First-principles data

Experiment gives MgTa2O6 (P42/mnm) an optical gap of 4.28 eV (at an unstated temperature, from the absorption edge in transmission, on a single crystal). According to DSH, trirutile MgTa2O6 ((001)-plane biaxial strain: -1.5%) has a theoretical smallest direct gap of 5.502 eV.
According to PBEsol+DMFT, MnFe3Co2Pd4 (space group No. 25) has a largest lasting moment of a d shell in the paramagnet of 3.510 μB and a largest instantaneous moment of a d shell of 3.685 μB.
At the OFR2 level, La3TiAl2O9 (space group P-3m1) (+3% biaxial strain in the (11-20) plane) shows a net moment of 0.1 μB/atom.
According to optB86b-vdW, TaVPt2Se8 (space group No. 2) has a density of states within about 0.4 eV of the Fermi level of 0.480 states/eV per atom, a spin polarisation near the Fermi level of 39.74 % and a largest spin moment on one atom of 1.523 μB.
According to LAK, Si2CGe (space group No. 8) ((001)-plane biaxial strain: +1.5%) has a density of states within about 0.4 eV of the Fermi level of 0.047 states/eV per atom.
At the DFT (PBEsol) level, TaZnAl2 (space group I-4m2) shows a lowest optical phonon at the zone centre (negative if imaginary) of 134.4 cm⁻¹.
At the DFT (PBEsol) level, In2GeS5 (space group P1) shows a volume of 27 Å³/atom.
According to hybrid DFT (HSE06), Na2ScInCl6 (space group No. 146) (R3 ordering, 100% unlike pairs) has a theoretical band gap of 3.7 eV.